tetragonal KCoF3 (space group P4/mmm, no. 123), pressure: 1.5 GPa by HSE06 -> highest spin magnetic moment among all atomic sites 2.772 Bohr magnetons [lab value: KCoF3 (P4/mmm) at ambient pressure: ordered moment = 3.33 μB (powder, for Co, neutron diffraction)]
cubic Nd2V2O7 (space group Fd-3m, no. 227), ε_biax = -1.5% in the (001) plane by PBEsol -> highest spin magnetic moment among all atomic sites 2.873 Bohr magnetons, half-trace of the in-plane stress tensor (compression negative) -5.135 GPa
trigonal CuCd5O6 (space group P31m, no. 157) by PBEsol -> highest spin magnetic moment among all atomic sites 0.570 Bohr magnetons
trigonal LaGdO3 (space group P3m1, no. 156), ε_biax = +1% in the (0001) plane by PBE -> highest spin magnetic moment among all atomic sites 6.774 Bohr magnetons, elastic strain energy 2.139 meV per atom, half-trace of the in-plane stress tensor (compression negative) 2.307 GPa
tetragonal Cr2TeO6 (space group P42/mnm, no. 136), ε_biax = +1.5% in the (001) plane by HSE06 (remark: not the ground state) -> highest spin magnetic moment among all atomic sites 2.897 Bohr magnetons [lab value: unstrained Cr2TeO6 (P42/mnm): ordered moment = 2.45 μB (for Cr, 4.2 K)]
monoclinic Co2WMoO8 (space group P2, no. 3), uniaxially strained by -3.6% along [100] by PBEsol+U -> highest spin magnetic moment among all atomic sites 2.683 Bohr magnetons
CrVO4 (space group Imma) by PBE -> highest spin magnetic moment among all atomic sites 2.325 Bohr magnetons, total energy with respect to the Cmmm structure 3.07 meV per atom [lab value: CrVO4 (CrVO4 type, Cmcm): ordered moment = 2.1 μB (for Cr, neutron diffraction)]
triclinic KNiGa3O6 (space group P-1, no. 2) by r2SCAN -> highest spin magnetic moment among all atomic sites 1.690 Bohr magnetons
cubic Eu2AlTaO6 (space group Fm-3m, no. 225) by PBE+U -> highest spin magnetic moment among all atomic sites 6.730 Bohr magnetons
CrFeBr6, sheet by PBE -> highest spin magnetic moment among all atomic sites 3.742 Bohr magnetons
CuMnO2 (space group P-1), on the lattice of NaMnO2 by r2SCAN (remark: doubtful: the cells may differ in a second way, such as a distortion that only some of them made, so their differences needn't come from the stated change) -> highest spin magnetic moment among all atomic sites 4.046 Bohr magnetons [lab value: unstrained CuMnO2 (triclinic, magnetically ordered, P-1): ordered moment = 3.05 μB (powder, for Mn, earlier neutron diffraction)]
tetragonal LaFe9Ga4B (space group I4/mcm, no. 140) by PBE -> highest spin magnetic moment among all atomic sites 2.230 Bohr magnetons